First-principles data

LaY$_{3}$O$_{6}$ (space group Cm, #8) was studied in HSE06, where its volume equals 14.2 Å³ per atom.
As measured, unstrained Sb2SeTe2 (R-3m) has a band gap of 0.34 eV (296 K, optical transmission). tetradymite-type Sb$_{2}$SeTe$_{2}$ (space group R$\bar{3}$m, #166) (+2.25% shear, axes [1$\bar{1}$00] and [0001]) was studied in sX-LDA (remark: doubtful: the gap is so narrow that the bands may be crossed or inverted), where its calculated band-gap energy equals 0.04 eV.
LiScS$_{2}$ (space group P$\bar{3}$m1, #164) was studied in HSE06, where its calculated band-gap energy equals 2.40 eV.
Within r²SCAN, GaAl$_{2}$As$_{3}$ (space group C222$_{1}$, #20) is found to have a mass density of 4.221 g/cc, a ⟨d$_{NN}$⟩ of 2.456 Å, an a-axis length of 5.674 Å, a unit-cell edge length b of 17.03 Å, a c of 5.676 Å and an average As-site bond length (4 nearest neighbors) of 2.457 Å.
K$_{2}$Sb$_{2}$SSe$_{3}$ (space group P1, #1) was studied in GGA-PBEsol, where its θ$_{D}$^el equals 151.8 K.
Within HSE06, Cs4CuAu2Ag (space group Pmm2) is found to have a volume of 43.4 Å³ per atom.
Y$_{4}$NS$_{3}$ (space group Cmmm, #65) was studied in GGA-PBEsol, where its volume equals 18.9 Å³ per atom.
Within GGA-PBEsol, NaAlO2 (space group P41212) is found to have a minimum optical phonon frequency ω$_{min}$ at the Γ point (imaginary modes negative) of 58.59 cm^-1, an average κ$_{L}$ at room temperature of 4.656 W/m-K, a lattice thermal conductivity κ$_{⊥}$ (normal to c) at room temperature of 4.055 W/m-K, a c-axis lattice thermal conductivity at room temperature of 5.857 W/m-K and an average κ$_{L}$ at room temperature (isotopically pure) of 4.657 W/m-K.
Be$_{2}$Ge$_{2}$PAs$_{3}$ (space group C2, #5) was studied in SCAN+rVV10, where its volume equals 19.0 Å³ per atom.
Within PET-OMAD-S (machine-learned potential), ScGaAlN$_{3}$ (space group P$\bar{3}$m1, #164) is found to have a Voigt–Reuss–Hill shear modulus of 156.3 GPa, an aggregate Young's modulus Y (VRH) of 380.8 GPa, a c$_{11}$ of 459.5 GPa, a c$_{12}$ of 123.3 GPa, a c$_{13}$ of 88.10 GPa and a c$_{33}$ of 509.3 GPa.
Within r²SCAN, AlB$_{2}$P$_{2}$As (space group Imm2, #44) (external pressure of 7.5 GPa) is found to have a volume of 14.2 Å³ per atom.
AuCuIn$_{4}$ (space group P4/mmm, #123) (-0.5% isotropic strain within the (110) plane) was studied in r²SCAN (remark: without LO-TO splitting), where its highest-frequency Γ mode without LO–TO splitting equals 165 cm^-1.
Within GGA-PBEsol, Au3NbS3Te (space group R3m) (remark: doubtful) is found to have a static dielectric constant of 9.2.
Within GGA-PBEsol, Hf$_{4}$AlC$_{2}$Te (space group P$\bar{6}$m2, #187) is found to have a phonon-limited basal-plane resistivity at room temperature of 12.18 μΩ·cm, a phonon-limited electrical resistivity ρ$_{c}$ at room temperature of 88.07 μΩ·cm, an e-ph coupling constant of 0.153 and an average distance an electron travels between collisions at room temperature of 16.98 nm.
Experimentally, AlN (P63mc) has a Poisson's ratio of 0.24 (ceramic), a Knoop hardness of 1230 kgf/mm², or 12.06 GPa (100 g load), a longitudinal speed of sound of 11350 m/s and a transverse speed of sound of 6.396 km/s (single crystal, average of measured single-crystal elastic constants). AlN (space group P42/mnm) was studied in GGA-PBEsol, where its c$_{33}$ equals 401.9 GPa, its c$_{44}$ equals 100.4 GPa, its polycrystalline Poisson's ratio ν (Hill average) equals 0.282, its theoretical Vickers hardness (H$_{v}$, empirical model) equals 14.63 GPa, its polycrystalline longitudinal sound velocity equals 10.11 km s⁻¹ and its transverse elastic wave velocity in the polycrystal equals 5.568 km s⁻¹.
Y$_{2}$Ag$_{4}$Ga$_{3}$Si (space group Amm2, #38) was studied in LDA, where its DOS within ~0.4 eV of E$_{F}$ equals 0.415 states/eV per atom.
Ca$_{2}$ScBiO$_{6}$ (space group R$\bar{3}$, #148) was studied in MACE-MPA-0+D3(BJ) (machine-learned potential), where its Voigt–Reuss–Hill shear modulus equals 64.62 GPa, its aggregate Young's modulus Y (VRH) equals 167.1 GPa, its c$_{11}$ equals 251.5 GPa, its c$_{12}$ equals 119.7 GPa, its c$_{13}$ equals 86.91 GPa and its c$_{33}$ equals 162.9 GPa.
Measurements on LaCoO3 (R-3c) find a formation enthalpy of -1232 kJ/mol (powder, 298.15 K, acid solution calorimetry). rhombohedral lanthanum cobaltite was studied in r²SCAN, where its formation energy from the elements equals -2.55 eV per atom.
Within MACE-MPA-0 (machine-learned potential), Pb5STe4 (space group R-3m) is found to have a Voigt–Reuss–Hill shear modulus of 20.83 GPa, an aggregate Young's modulus Y (VRH) of 53.14 GPa, a c$_{11}$ of 65.78 GPa, a c$_{12}$ of 22.50 GPa, a c$_{13}$ of 30.36 GPa and a c$_{33}$ of 56.87 GPa.
As measured, unstrained Fe3Ga (Pm-3m) has a volume of 12.67 Å³/atom (diffraction). Within PET-OMat-S (machine-learned potential), L12 Fe$_{3}$Ga (space group Pm$\bar{3}$m, #221) (-1% isotropic strain within the (001) plane) is found to have a volume of 12.1 Å³ per atom.
Within r²SCAN, Sc3SbSe2 (space group Immm) (at 0.5 GPa) (remark: without LO-TO splitting) is found to have a highest-frequency Γ mode without LO–TO splitting of 276 cm^-1.
Within vdW-DF3-opt2, TaVPt$_{2}$Al$_{2}$ (space group P$\bar{4}$m2, #115) is found to have a minimum optical phonon frequency ω$_{min}$ at the Γ point (imaginary modes negative) of 111.1 cm^-1.
Within r²SCAN, Sr2SnO4 (space group Pbam) is found to have a volume of 14.8 Å³ per atom.
Within PET-OMat-S (machine-learned potential), CsSbBr6 (space group R-3) is found to have a minimum optical phonon frequency ω$_{min}$ at the Γ point (imaginary modes negative) of 11.72 cm^-1.